DFT results

According to r2SCAN, the 90° Shockley partial in C in Fd-3m (Burgers vector 1/6⟨112⟩, line along ⟨110⟩, glide plane (111), core structure: glide set, with the double-period reconstruction, dipole array with cores 12 Å apart) (remark: not checked against measurements) has a core energy (core radius b) of 0.586 eV/Å, a line energy (core, elastic and stacking fault parts) of 1.998 eV/Å, a prelogarithmic elastic factor of 0.618 eV/Å and an excess volume per unit length of 1.1 Å³/Å.

At the HSE06-D3(BJ)//r2SCAN+rVV10 level, the reaction Ni* + 2 Cl* + 2 HNMe2(g) → Ni vacancy + Ni(NMe2)2(g) + 2 HCl(g) at a top Ni atom (originally bonded to 5 Cl) on NiCl2(10-14) (1.44 nm² cell) (remark: r2SCAN+rVV10 missed its lab check on which materials etch; its electronic state is in doubt) shows an overall reaction energy per atom removed of 5.33 eV.

At the CCSD(T)//ωB97X-D3(BJ) level, the dissociative attachment process e + CF$_2$ClI → F⁻ + CFClI in the gas phase (remark: not checked against measurements) shows a thermochemical threshold energy at 0 K of 1.45 eV.

At the harmonic transition-state theory on r2SCAN+rVV10//rev-vdW-DF2 level, the reaction Al(C2H5)3Cl* + Ti(N(CH3)2)2Cl* → Ti(N(CH3)2)2(C2H5)Cl* + Al(C2H5)2Cl* on Al-terminated γ-TiAl(110) (remark: the same calculation in rev-vdW-DF2 missed its lab check on barriers; DFT didn't follow the whole path; the slab's lower magnetic state isn't used) shows a log10 of the forward rate constant in s⁻¹ (200 °C, per site at unit coverages) of -0.6, a log10 of the forward rate constant in s⁻¹ (300 °C, per site at unit coverages) of 1.6, a log10 of the forward rate constant in s⁻¹ (400 °C, per site at unit coverages) of 3.3 and a log10 of the backward rate constant in s⁻¹ (300 °C, per site at unit coverages) of -0.3.

At the HSE06 level, interstitial cobalt ($\mathrm{Co_{i}}$) in baddeleyite-type hafnium dioxide (charge +1, spin 1, about Ci symmetry, nucleus: Hf with 7 O at 2.08 to 2.26 Å and 1 Co at 2.48 Å, 2.48 Å from the atom with the most spin, mean of 2 alike) shows a net spin on the atom (in its Voronoi cell) of -0.026 electrons, a net p spin on the atom (in its PAW sphere) of -0.001 electrons and a net d spin on the atom (in its PAW sphere) of -0.024 electrons.

At the PBE0-D3(BJ)/SMD//B3LYP-D4 level, Al-F bond breaking in AlF$_2$(H$_2$O)$_3$-F (etchant: HF, solvent: water) (3 further explicit waters, etchant at 1 mol/L, a path on which the metal first binds the new group) (remark: this method missed its lab check; the change with temperature is unreliable; ωB97M-V's barriers on metals are below measured ones) shows a log10 of the Eyring rate per bond in s⁻¹ (80 °C, 1 mol/L of etchant) of 7.5.

At the optB88-vdW//r2SCAN+rVV10 level, the reaction RuO4 → RuO4* (between the inhibitors) at a full inhibitor layer of trichloro(propyl)silane (bound by Si(nPr)Cl3 → SiC3H7Cl2* + Cl*; 2.0 per nm²) on clean Cu(111) (1.48 nm² cell) (remark: not checked against measurements; the inhibitors move aside, over an unknown barrier) shows a reaction energy (from the separated reactants to the adsorbed products) of -3.25 eV.

According to r2SCAN + spin-orbit coupling + Boltzmann transport with a constant mean free path, orthorhombic Y$_3$Ge$_5$ (r2SCAN structure, axes a < c < b) (remark: not checked against measurements) has a transverse orbital magnetoresistance Δρ/ρ (averaged over three axes, with field times mean free path at 100 T nm) of 3.5 %, a transverse orbital magnetoresistance Δρ/ρ (averaged over three axes, with field times mean free path at 1000 T nm) of 75 %, a longitudinal orbital magnetoresistance Δρ/ρ (averaged over three axes, with field times mean free path at 100 T nm) of 1.2 % and a longitudinal orbital magnetoresistance Δρ/ρ (averaged over three axes, with field times mean free path at 1000 T nm) of 16 %.

According to PBE0-D3(BJ)/SMD//B3LYP-D4 with no outer waters, the aqueous conversion of [In(C2HO4)(H2O)6]²⁺ (pentagonal bipyramidal, singlet, ligand bound by 1 carboxyl O, protonated at carboxyl O) to [In(C2HO4)(H2O)5]²⁺ (octahedral, singlet, ligand bound by 1 carboxyl O, protonated at carboxyl O) (balanced by liquid water; ligand, in any protonation state: oxalate) (remark: not checked against measurements) has a standard Gibbs energy change at 25 °C of -24.0 kJ/mol.

At the rev-vdW-DF2 level, the reaction Ru(EtCp)(dmpd)* + H* → Ru(dmpd)* + EtCpH* on Ru(0001) (EtCpH: 1-ethylcyclopentadiene, dmpd: 2,4-dimethylpentadienyl) (remark: this method missed its lab check; an adsorbed state has a lower form, perhaps behind a barrier; the path may rise further; only an estimate, as no saddle converged) shows an activation barrier from the separately adsorbed reactants of 0.86 eV.

According to DD-PBE0, the N_O defect in a-In-Ga-O (In/Ga = 1/2) (remark: a learned potential made the glass; not checked against measurements, and a related check on crystals missed; a single hole may be bound too weakly) has a standard deviation over sites of the effective correlation energy U of 1.03 eV.

According to r2SCAN, substitutional Cl at the O site in a-InGaZnO with In:Ga:Zn = 3:2:1 (charge -1, as a chloride ion, with two electrons trapped near it, with Cl bonded to Zn at 2.51 Å, Ga at 2.51 Å) (remark: a learned potential made the glass; the ion has left its site, so it's more like an interstitial near a neutral vacancy; in a larger cell the conduction band may take its electrons) has a highest harmonic wavenumber of the defect's atoms, with the host held of 253 cm-1 and a Bader charge of that Cl of -0.70 e.

At the transition-state theory on HSE06-D3(BJ)//r2SCAN+rVV10 level, the reaction Ru(tmm)(CO)3 → Ru(tmm)(CO)2* + CO (Ru(tmm)(CO)3 = tricarbonyl(trimethylenemethane)ruthenium) at a full inhibitor layer of pivalic acid (bound by tBuCOOH + OH* → C5H9O2* + H2O; 2.8 per nm²) on amorphous SiO2 with 4.1 OH per nm² (1.45 nm² cell, gas at 10 Pa) (remark: not checked against measurements; one patch of a glass that a learned potential made; the slab has a lower form; with estimated vibrations) shows a log10 of the rate constant of the reaction from the adsorbed state in s⁻¹ (250 °C) of -13.7.

At the rev-vdW-DF2 on r2SCAN+rVV10 geometries level, one H2 molecule in vitreous InGaZnO$_4$ (at one cell's lowest site, centred 2.06 Å from the nearest atom of the undisturbed glass, closest contact H to O 2.04 Å) (remark: not checked against measurements; a learned potential made the glass; for the intact gas, which may also react with the glass) shows a solution energy (from the free gas, negative if bound) of 0.31 eV.

According to PBEsol, the band of the symmetric B-H stretch of BH2 bonded to Ge and Si (one mode per cell) at the reacting site after the step BH3(g) → BH2* + H* (at the two atoms of one dimer (bare Si and bare Ge)) on otherwise H-passivated Si(001)-(2×1) surface (2.4 nm² cell) (remark: not checked against measurements; the product may have lower forms; rough, from few k-points) has an infrared intensity (per cell, summed over both in-plane directions) of 3.4 km/mol.

According to PBEsol, Y-substituted polar orthorhombic HfO$_2$ with Y on 6.25% of cation sites and 1.56% of the O sites vacant to compensate it ((001) film at -3% biaxial strain, one quasi-random Hf30Y2O63 cell) (remark: not checked against measurements) has a mean static permittivity (at fixed strain) of 20.6, a static permittivity normal to the film (at fixed strain) of 22.5, a mean optical permittivity of 5.10, a static permittivity along the long axis a (at fixed strain) of 18.0, a static permittivity along b (at fixed strain) of 21.3 and a static permittivity along the polar axis c (at fixed strain) of 22.5.

At the r2SCAN level, cation-codoped polar orthorhombic Hf$_{0.5}$Zr$_{0.5}$O$_2$ containing Sc (3.12% of cation sites) and P (3.12% of cation sites) (stress-free, one quasi-random Hf15Zr15ScPO64 cell, single domain, axis 1 the long one and 3 along the polarization as counted from fluorite) (remark: not checked against measurements) shows an elastic constant C44 of 85 GPa, an elastic constant C55 of 74 GPa and an elastic constant C66 of 112 GPa.

At the HSE06 level, a vacant yttrium site (VY) in C-type yttrium(III) oxide (charge +1, spin 1, on the Y site with 6 O at a mean 2.28 Å, about C1 symmetry, nucleus: Y with 6 O at 2.17 to 2.40 Å, 2.4 Å from the atom with the most spin) (remark: the state is in doubt; the isotropic part lacks core polarization) shows an isotropic ⁸⁹Y hyperfine coupling a of 1.83 MHz and an axial ⁸⁹Y hyperfine coupling b (A∥ = a + 2b) of -0.30 MHz.

At the PBEsol level, a substitutional titanium impurity (TiCo) in hcp cobalt metal in P6$_3$/mmc shows a local moment on the solute of -0.5 μB and a change in the total moment from the defect of -4.7 μB.

According to r2SCAN+rVV10, CH$_4$ on clean anatase TiO$_2$(101) (coverage 0.86 per nm², intact) has an adsorption energy (negative if bound) of -0.25 eV.

According to DD-PBE0 on r2SCAN geometries, an added indium atom in amorphous silicon oxycarbide with 9% C and no H (charge 0, mean over cells' lowest sites) (remark: not checked against measurements; the glass is a bond-switching model; charge or spin leaves the guest in some cells) has a solution energy (against a free In atom) of -0.54 eV.

According to ωB97M-V without VV10//ωB97X-D3(BJ), gaseous Sn(NMe2)3 (name: tris(dimethylamido)tin) (remark: not checked against measurements) has a mean static electronic polarizability of 24.5 Å³.

At the r2SCAN level, Mg3Au in P-3c1 shows a lattice constant a of 8.059 Å and a lattice constant c of 8.486 Å. Experimentally, Mg3Au (P-3c1) has a = 8.04, c = 8.46 Å (diffraction).

According to r2SCAN+rVV10 on rescaled rev-vdW-DF2 geometries, chlorine substituting for a single silicon atom 3.1 Å beneath the nickel-terminated (100) surface of delta-Ni$_2$Si (axes b < a < c) (remark: the same calculation in rev-vdW-DF2 missed its lab check on pure metals; the clean slab may be magnetic) has a substitution energy (Cl taken from gaseous HCl minus ½ H2, Si returned to solid Si) of 4.52 eV.

At the B3LYP-D4/C-PCM level, the second transition state in the aqueous cleavage of the Si-C bond of Si(OSiH3)3-CH3 (a cluster model of a low-k organosilicate) by water (helped by NH3) (3 further explicit waters, etchant at 1 mol/L, associative path; at this point: Si-C breaks and H transfer) shows a Si-C distance (bond to the leaving group) of 2.555 Å and a magnitude of the imaginary frequency of 796 cm-1.

At the r2SCAN+rVV10 on rescaled PBEsol geometries level, the (7 7 -2) surface of Mo in Im-3m (unreconstructed, vicinal to (110)) (remark: not checked against measurements) shows a surface energy of 3.6 J/m².

At the PBEsol ΔSCF on r2SCAN+rVV10 geometries level, a C atom (in CO; bonded to O, and to Co of the surface) of reacted W(CO)6 (split into C5O5W (on Co and Si) and CO (on Co)) on clean Si-Co-Si trilayer-terminated CoSi$_2$(111) (coverage 0.91 per nm²) (remark: its lab check passed, but had no case like this; other products may be lower) shows a core-level C 1s binding energy (from the Fermi level, calibrated to one measured line) of 286.04 eV.

According to LDA, Ba-substituted polar orthorhombic ZrO$_2$ with Ba on 3.12% of cation sites and 1.56% of the O sites vacant to compensate it (clamped to the polar phase's (111) plane at -2% biaxial strain, in its own lowest orientation, one quasi-random Zr31BaO63 cell) (remark: not checked against measurements) has an energy relative to the polar Pca21 film of 0.0 meV per formula unit.

According to r2SCAN+rVV10, H2 adsorbed on bare InP(110) (coverage 0.68 per nm², intact) has a shortest nonbonded distance from adsorbate H to surface In of 2.80 Å and a largest change in H-H bond length on adsorption of 0.007 Å.

According to r2SCAN + a Boltzmann size-effect model, A15 Mo$_3$Sn ((110) top surface, current in that plane and perpendicular to [001], single crystal with fully diffuse surfaces) (remark: not checked against measurements; its bulk resistivity comes from a calculation that missed its lab check) has a thin-film resistivity at 295 K (5 nm thick) of 25.9 μΩ cm, a thin-film resistivity at 295 K (10 nm thick) of 21.7 μΩ cm and a thin-film resistivity at 295 K (20 nm thick) of 19.6 μΩ cm.

According to ωB97M-V//ωB97X-D3(BJ), the CoH(CO)$_2$ + CO⁺ product channel in the gas-phase dissociation of CoH(CO)$_3$⁺ (remark: not checked against measurements; unsure, as CCSD(T) disagrees; the double hybrid and the other functionals disagree) has a dissociation energy at 0 K of 8.14 eV.

According to ωB97M-V//r2SCAN+rVV10, tetrakis(dimethylamido)hafnium adsorbed on a full inhibitor layer of 1,2,4-triazole (bound by triazole + NH2* → C2H2N3* + NH3; 3.4 per nm²) on amorphous Si3N4 with 4.3 NH2 and 4.3 NH per nm² (1.16 nm² cell) (remark: not checked against measurements; one patch of a glass that a learned potential made; the slab has a lower form) has a molecular adsorption energy (negative if bound) of -1.28 eV.